DFT results

With r2SCAN, we obtain for a (310)-oriented surface of Mg$_{4}$GeP$_{4}$ (P$\bar{4}$3m) a surface energy γ of 0.5 J/m². Calculations on NaMgGeTe3 (P-31m) with Meep, on r2SCAN with the gap of HSE06 yield a wire-grid extinction ratio (ER) at λ = 248 nm of 50.8 dB and a wire grid polarizer transmission (248 nm) of 40 %. Calculations on NaBaGa$_{3}$N$_{4}$ (P2/m) with r2SCAN yield a calculated density of 5.74 g/cm³ and a cohesive energy per atom of 3.94 eV per atom. Calculations on Al2O3 (Pna21) with HSE06 yield a calculated minimum direct band gap of 7.00 eV. Experiment gives Al2O3 (α, R-3c) a band gap of 8.7 eV (single crystal). Calculations on Mn$_{4}$Si$_{7}$ (P$\bar{4}$c2) with r2SCAN yield a heat of formation of -0.2 eV per atom. As measured, it has a formation enthalpy of -308.5 kJ/mol (298 K). Calculations on Nb$_{2}$V$_{2}$O$_{5}$ (C2/m) with r2SCAN+U yield a heat of formation of -2.4 eV per atom. Calculations on Na$_{2}$AuSb (Cmcm) (temperature: 600, bands: hse06, carriers: electrons, doping: 19) with derived from AMSET without the carriers' screening of phonons (r2SCAN's bands fitted to HSE06's, with spin-orbit coupling), and from the phonons' Boltzmann equation (r2SCAN+rVV10) yield a dimensionless figure of merit at 600 K, optimised over electron concentration, with the phonon thermal conductivity scaled from 300 K of 1.15. With r2SCAN+U, we obtain for Mn2SiO4 (Fd-3m) a bulk elastic modulus of 186 GPa. Experiment gives Mn2SiO4 (Pnma) a bulk modulus of 128.8 GPa (ultrasonic resonance). Calculations on a (110)-oriented surface of Ta$_{5}$W$_{2}$Mo$_{2}$B$_{2}$ (Cmmm) with r2SCAN yield a vacuum work function of 3.9 eV. With r2SCAN+U, we obtain for Ni$_{2}$(PO$_{4}$)F (C2/c) a heat of formation of -2.0 eV per atom. With r2SCAN, we obtain for MoGe2 (P6222) a heat of formation of -0.1 eV per atom. Calculations on the (111) surface of PbHg3Ti4O12 (Im-3) with r2SCAN yield a surface energy γ of 0.9 J/m². With r2SCAN, we obtain for In2PS (I41/amd) a total magnetic moment per atom of 0.0 μ_B/atom. With HSE06, we obtain for Pb$_{2}$TiO$_{3}$(TeO$_{3}$) (R3) a high-frequency relative permittivity of 5.11, a lowest zone-centre optical mode frequency of 47 cm⁻¹ and a top of the phonon spectrum at Γ with the LO–TO correction applied of 789 cm⁻¹. Calculations on Pd$_{5}$CuHg$_{3}$ (I4mm) (pair: Cu Hg) with PET-MAD, in a cluster expansion on structures that the potential relaxed and DFT didn't yield an energy of ordering from the cluster expansion of a machine-learned force field of 9 meV per atom. Calculations on the TlBi2AuTe4(0001) surface (R-3m) with r2SCAN+rVV10 (remark: perhaps lowered by a distortion) yield a surface energy γ of 0.4 J/m².